{"compound": "O3W", "space_group": "Cmcm, #63", "method": "PBE", "volume per atom [Å3/atom]": 14.1, "experimental value": "O3W (P21/c): volume 13.22 Å³/atom (diffraction)"}
{"compound": "CuAu-ordered GaInSb2", "method": "PET-OMAD-S (machine-learned potential)", "volume per atom [Å3/atom]": 31.5}
{"compound": "IrPt3Si4", "space_group": "Pm, #6", "system": "biaxial ε∥ = -1.5%, (001) plane", "method": "MACE-MPA-0 (machine-learned potential)", "volume per atom [Å3/atom]": 14.8}
{"compound": "rock-salt CNb", "method": "r2SCAN", "volume per atom [Å3/atom]": 11.2, "experimental value": "volume 11.16 Å³/atom (diffraction)"}
{"compound": "Ga2LuO6Y", "space_group": "I-42m, #121", "system": "pressure: 7.5 GPa", "method": "PBE", "volume per atom [Å3/atom]": 10.7}
{"compound": "Hf2MgO6Zn", "space_group": "R3, #146", "method": "r2SCAN", "volume per atom [Å3/atom]": 11.5}
{"compound": "As6CoTe2", "space_group": "P-62m, #189", "method": "PBEsol", "volume per atom [Å3/atom]": 21.3}
{"compound": "Co3Ge2Hf3Si", "space_group": "P-6, #174", "method": "PBEsol", "volume per atom [Å3/atom]": 14.4}
{"compound": "PbNb2O6", "space_group": "R3", "system": "+1.5% biaxial strain in the (0001) plane", "method": "PET-OMAD-S (machine-learned potential)", "volume per atom [Å3/atom]": 14.0, "experimental value": "unstrained PbNb2O6 (R3m): volume 13.62 Å³/atom (diffraction)"}
{"compound": "ZrTaC2", "space_group": "P4/mmm", "method": "SevenNet-0 (machine-learned potential)", "volume per atom [Å3/atom]": 12.1}
{"compound": "AlGaP2", "space_group": "P3m1, #156", "system": "pressure: 5 GPa", "method": "MACE-MPA-0 (machine-learned potential)", "volume per atom [Å3/atom]": 19.9}
{"compound": "VPd3Ni2SiGe2", "space_group": "Pm", "method": "PBEsol", "volume per atom [Å3/atom]": 13.5}
{"compound": "FeGeSn", "space_group": "Ima2, #46", "system": "AFM stacking of FM (110) layers", "method": "PBE", "volume per atom [Å3/atom]": 16.9}
{"compound": "HfO6Si2", "space_group": "C222, #21", "method": "PW91", "volume per atom [Å3/atom]": 17.4}
{"compound": "AlMo4Se8", "space_group": "F-43m, #216", "method": "PBEsol", "volume per atom [Å3/atom]": 19.9}
{"compound": "Ni3Ag2CuSn2", "space_group": "Pm", "system": "+1% biaxial strain in the (010) plane", "method": "MACE-MPA-0 (machine-learned potential)", "volume per atom [Å3/atom]": 15.3}